First-principles data

Task: estimate the r2SCAN result for CsCl-type RbI in Pm-3m.
Answer: harmonic average of the effective mass of holes over crystal directions 0.930 m_e

Q: What does PET-OMAD-S (machine-learned potential) give for WHfN2 in P-6m2?
A: The softest optical mode frequency at q = 0 (negative if unstable) is 122.8 cm⁻¹.

Task: estimate the PET-OMAD-S (machine-learned potential) result for RhAl3 in P-6m2.
Answer: VRH shear modulus G 40.81 GPa, aggregate Young's modulus Y (VRH) 107.6 GPa, elastic stiffness coefficient c11 142.0 GPa, elastic stiffness coefficient c12 52.78 GPa, elastic stiffness coefficient c13 76.26 GPa and elastic stiffness coefficient c33 228.4 GPa

Task: estimate the r2SCAN result for tetragonal LiAlGe in I41md.
Answer: density of electronic states g(E) within roughly 0.2 eV on either side of the Fermi level 0.304 states/eV per atom

Task: estimate the PBEsol result for hexagonal TiTaAg2 in P-6m2 (remark: doubtful).
Answer: Fermi-surface average of vF 2.931 10⁵ m/s

Task: estimate the LDA result for tetragonal TaNbN in P4/nmm.
Answer: density of electronic states g(E) within roughly 0.2 eV on either side of the Fermi level 0.546 states/eV per atom

Q: What does MEAM (force field) give for B2 MgY (under uniaxial strain of +0.8% in the [110] direction)?
A: The volume is 26.7 Å^3/atom.
Experiment gives unstrained MgY (Pm-3m) a volume of 27.65 Å³/atom (diffraction).

Task: estimate the TASK result for zinc-blende ZnS (under uniaxial strain of +1.5% in the [001] direction).
Answer: electron band mass 0.24 m_e
Measurements on unstrained ZnS (F-43m) find an electron mass of 0.2 m_e (infrared cyclotron resonance in pulsed fields).